Formula; Space group; Case; measured; Theory; Result
Co4HfNbSi4; Cmmm; on the lattice of Co4HfZrSi4; -; DFT-r2SCAN; "λe-ph 0.264; electronic mean free path at T = 300 K 7.451 nm"
ZnSnP2; P-4m2; -1% biaxial strain in the (001) plane; -; DFT-r2SCAN; "total energy per atom referenced to zero strain 1.782 meV atom⁻¹; average in-plane stress (tensile positive) -1.212 GPa"
orthorhombic Bi2SiO5; Cmc21; -3% uniaxial strain along [100], other dimensions held; -; DFT-r2SCAN; "mean nearest-neighbour distance 1.892 Å; shortest Si nearest-neighbour distance 1.601 Å; longest Si–neighbour distance in the first coordination sphere 1.663 Å"
CaIn2SiGe; C2/m; -; -; DFT-r2SCAN; "cell parameter a 16.50 Å; lattice parameter b 4.430 Å; c-axis lattice parameter 7.631 Å; volumetric mass density 4.974 g cm⁻³; mean nearest-neighbour distance 2.757 Å; ∠(a, c) of the conventional cell 117.5 °"
HfCu2Zn; Fm-3m; -; -; DFT-PBEsol; "DOS near EF (about ±0.2 eV) 0.324 states/eV per atom; average Fermi velocity 6.113 10⁵ m/s; Hill shear modulus 47.33 GPa; VRH Young's modulus 128.2 GPa; c11 178.1 GPa; c12 129.9 GPa"
BaTiP2S8; P-3; +3% biaxial strain in the (0001) plane; -; DFT-PBEsol; atomic volume 22 A^3/atom
Föppl-structure LiO; -; -; a = 3.183, c = 7.726 Å (diffraction), density 2.31 g/cm³ (hexagonal, 298 K); DFT-r2SCAN; "cell parameter a 3.105 Å; c-axis lattice parameter 7.580 Å; volumetric mass density 2.408 g cm⁻³; mean nearest-neighbour distance 1.786 Å; shortest O nearest-neighbour distance 1.537 Å; longest O–neighbour distance in the first coordination sphere 1.537 Å"
Cs2TeBr4I2; I4/mmm; -; -; DFT-r2SCAN; effective mass of electrons 0.39 m_0